Within PBE+D3(BJ), Zn3S2Se in I-4m2 is found to have a volume of 21 Å³/atom. CdInO4Sc in R3m (biaxially strained by +1.6% in the (0001) plane) was studied in PBEsol, where its volume equals 14 Å³/atom. B2NP in P-4m2 was studied in RPBE, where its volume equals 9 Å³/atom. Within PBE+D3, fluorite CdF2 in Fm-3m (biaxially strained by +1.6% in the (111) plane) is found to have a volume of 14 Å³/atom. As measured, unstrained CdF2 (Fm-3m) has a volume of 13.03 Å³/atom (diffraction). W4S3Se4Te in P3m1 (at 0.5 GPa) was studied in rev-vdW-DF2, where its volume equals 20 Å³/atom. rock-salt CeSb (biaxially strained by -2% in the (001) plane) was studied in PBEsol, where its volume equals 29 Å³/atom. MgZn2O3 in P3m1 was studied in rigid-ion Morse (force field), where its volume equals 12 Å³/atom. Al2GaN4Sc in P3m1 was studied in LDA, where its volume equals 11 Å³/atom. Co2Si2Zr in I4/mmm (uniaxial strain ε = +3% along [001]) was studied in PBE, where its volume equals 14 Å³/atom. Within r²SCAN+rVV10, AsI2PbSc in P-6m2 is found to have a volume of 41 Å³/atom. Within PBEsol, FeMn2Ni in P4/mmm is found to have a volume of 11 Å³/atom. Within PBEsol, Sc3AlN4 in C2/m is found to have a volume of 11 Å³/atom. ZrSi2-type Ge2Hf (biaxially strained by +1% in the (001) plane) was studied in r2SCAN, where its volume equals 18 Å³/atom. Experimentally, unstrained Ge2Hf (Cmcm) has a volume of 18.03 Å³/atom (diffraction). Within MACE-MPA-0 (machine-learned potential), chalcopyrite CdGeAs2 in I-42d (-0.75% biaxial strain in the (001) plane) is found to have a volume of 26 Å³/atom. Rb2PtF6 in P-3m1 was studied in SevenNet-0 (machine-learned potential), where its volume equals 18 Å³/atom. cubic GaS8V4 was studied in SevenNet-0 (machine-learned potential), where its volume equals 18 Å³/atom. Experiment gives it a volume of 17.34 Å³/atom (diffraction).